{"compound": "ZnSc2GeO6", "space_group": "P-3m1", "method": "rev-vdW-DF2", "C44 [GPa]": 25.70, "ν_VRH": 0.393}
{"compound": "chalcopyrite cadmium germanium diarsenide", "method": "optB88-vdW", "C44 [GPa]": 33.67, "ν_VRH": 0.290, "aggregate compressional wave velocity VP [km s⁻¹]": 4.027, "vt (polycrystal) [km s⁻¹]": 2.190, "θD^el [K]": 243.1, "experiment": "C44 43.2 GPa (single crystal), Poisson's ratio 0.315, longitudinal speed of sound 3.78 km/s, Debye temperature 241 K (chalcopyrite, calorimetric, 0 K value, low-temperature specific heat)"}
{"compound": "B5PN2Sb2", "space_group": "I-4m2", "method": "PET-OMAD-S (machine-learned potential)", "C44 [GPa]": 14.48, "ν_VRH": 0.374, "hardness (Vickers, empirical estimate) [GPa]": 7.270}
{"compound": "MgHgPb2As4", "space_group": "I-4", "method": "MACE-MPA-0 (machine-learned potential)", "C44 [GPa]": 11.59, "ν_VRH": 0.402, "aggregate compressional wave velocity VP [km s⁻¹]": 2.952, "vt (polycrystal) [km s⁻¹]": 1.197, "θD^el [K]": 129.3}
{"compound": "hcp krypton", "system": "at 1.5 GPa", "method": "PET-OMat-S+D3(BJ) (machine-learned potential)", "C44 [GPa]": 3.36, "ν_VRH": 0.425}
{"compound": "Ti4WC2N3", "space_group": "R3m", "method": "PET-OMat-S (machine-learned potential)", "C44 [GPa]": 177.0, "ν_VRH": 0.258, "aggregate compressional wave velocity VP [km s⁻¹]": 7.982, "vt (polycrystal) [km s⁻¹]": 4.556, "θD^el [K]": 700.1}
{"compound": "intermetallic WMoPt2", "space_group": "P4/mmm", "method": "SevenNet-l3i5 (machine-learned potential)", "C44 [GPa]": 126.5, "ν_VRH": 0.366, "aggregate compressional wave velocity VP [km s⁻¹]": 4.775, "vt (polycrystal) [km s⁻¹]": 2.193, "θD^el [K]": 294.6}
{"compound": "lead molybdenum oxide", "space_group": "I4_1/a", "system": "at 16 GPa", "method": "r²SCAN", "C44 [GPa]": 30.85, "experiment": "PbMoO4 (I41/a) at ambient pressure: C44 26.7 GPa (experiment of Coquin 1971)"}
{"compound": "B4N2PAs", "space_group": "P3m1", "method": "MACE-MPA-0 (machine-learned potential)", "C44 [GPa]": 87.45, "ν_VRH": 0.302, "hardness (Vickers, empirical estimate) [GPa]": 13.22, "aggregate compressional wave velocity VP [km s⁻¹]": 8.922, "vt (polycrystal) [km s⁻¹]": 4.754, "θD^el [K]": 746.9}
{"compound": "Mg6Ag2Ga", "space_group": "P-3m1", "method": "PET-MAD-S 1.6 (machine-learned potential)", "C44 [GPa]": 14.46, "ν_VRH": 0.345, "aggregate compressional wave velocity VP [km s⁻¹]": 4.385, "vt (polycrystal) [km s⁻¹]": 2.132, "θD^el [K]": 265.4}
{"compound": "CoAu2Pd", "space_group": "P4/mmm", "method": "MACE-MPA-0 (machine-learned potential)", "C44 [GPa]": 73.80, "ν_VRH": 0.367, "aggregate compressional wave velocity VP [km s⁻¹]": 3.678, "vt (polycrystal) [km s⁻¹]": 1.684, "θD^el [K]": 225.8}
{"compound": "Pd6Si (palladium silicide)", "space_group": "P4/mmm", "method": "PET-OMat-S (machine-learned potential)", "C44 [GPa]": 52.48, "ν_VRH": 0.364, "aggregate compressional wave velocity VP [km s⁻¹]": 4.612, "vt (polycrystal) [km s⁻¹]": 2.135, "θD^el [K]": 287.5}
{"compound": "CrAlF6 (chromium aluminum fluoride)", "space_group": "R-3", "method": "PBEsol", "C44 [GPa]": 73.90, "largest local magnetic moment (spin contribution) [μ_B]": 2.793, "magneto-crystalline anisotropy energy per atom (positive values indicate an easy axis) [meV atom⁻¹]": -0.002, "magnetocrystalline anisotropy constant K (K > 0 for an easy axis) [MJ/m³]": -0.024, "element-resolved orbital moment for the most magnetic element [μ_B]": -0.039, "ν_VRH": 0.047}
{"compound": "intermetallic Nb2Ta4Mo3", "space_group": "P-3m1", "method": "SevenNet-0 (machine-learned potential)", "C44 [GPa]": 28.15, "ν_VRH": 0.440, "aggregate compressional wave velocity VP [km s⁻¹]": 4.454, "vt (polycrystal) [km s⁻¹]": 1.458, "θD^el [K]": 190.8}
{"compound": "BaOsF6 (barium osmium fluoride)", "space_group": "R-3", "method": "PBEsol", "C44 [GPa]": 10.88, "largest local magnetic moment (spin contribution) [μ_B]": 1.146, "ν_VRH": 0.320, "aggregate compressional wave velocity VP [km s⁻¹]": 2.773, "vt (polycrystal) [km s⁻¹]": 1.428, "θD^el [K]": 196.0}
{"compound": "intermetallic TaCo", "space_group": "P4/mmm", "system": "on the lattice of TaPd", "method": "HSE06", "C44 [GPa]": 65.25, "largest local magnetic moment (spin contribution) [μ_B]": 1.917}
{"compound": "Pb4CGe3", "space_group": "P3m1", "method": "SevenNet-l3i5 (machine-learned potential)", "remark": "doubtful: it relaxed to a cell whose proportions differ from the given one's by over 8%", "C44 [GPa]": 5.45, "ν_VRH": 0.409, "aggregate compressional wave velocity VP [km s⁻¹]": 2.645, "vt (polycrystal) [km s⁻¹]": 1.036, "θD^el [K]": 114.2}
{"compound": "In3GaTe4 (indium gallium telluride)", "space_group": "P3m1", "method": "PET-OMat-S+D3(BJ) (machine-learned potential)", "C44 [GPa]": 10.55, "ν_VRH": 0.273}
{"compound": "Ba3As2S8", "space_group": "P-3m1", "method": "PET-MAD-S 1.6+D3(BJ) (machine-learned potential)", "C44 [GPa]": 15.24, "ν_VRH": 0.297, "aggregate compressional wave velocity VP [km s⁻¹]": 3.840, "vt (polycrystal) [km s⁻¹]": 2.064, "θD^el [K]": 230.3}
{"compound": "intermetallic Mg3Au4Al", "space_group": "I4/mmm", "method": "PET-MAD-S 1.6 (machine-learned potential)", "C44 [GPa]": 47.95, "ν_VRH": 0.360, "aggregate compressional wave velocity VP [km s⁻¹]": 3.489, "vt (polycrystal) [km s⁻¹]": 1.632, "θD^el [K]": 212.2}
{"compound": "Mg3GaN3 (magnesium gallium nitride)", "space_group": "P6_3/mmc", "method": "PET-OMat-S (machine-learned potential)", "C44 [GPa]": 38.22, "ν_VRH": 0.297, "aggregate compressional wave velocity VP [km s⁻¹]": 6.905, "vt (polycrystal) [km s⁻¹]": 3.708, "θD^el [K]": 509.4}
{"compound": "CaNi2GeSi", "space_group": "P4/nmm", "method": "r²SCAN", "C44 [GPa]": 59.44, "ν_VRH": 0.316, "aggregate compressional wave velocity VP [km s⁻¹]": 5.678, "vt (polycrystal) [km s⁻¹]": 2.945, "θD^el [K]": 393.3}
{"compound": "intermetallic Sc2PdZn", "space_group": "Fm-3m", "method": "r²SCAN", "C44 [GPa]": 51.38, "ν_VRH": 0.318, "aggregate compressional wave velocity VP [km s⁻¹]": 5.124, "vt (polycrystal) [km s⁻¹]": 2.645, "θD^el [K]": 335.0}
{"compound": "ScNi2InN (scandium nickel indium nitride)", "space_group": "P4/mmm", "method": "PET-OMat-S (machine-learned potential)", "C44 [GPa]": 42.45, "ν_VRH": 0.320, "aggregate compressional wave velocity VP [km s⁻¹]": 5.434, "vt (polycrystal) [km s⁻¹]": 2.797, "θD^el [K]": 389.0}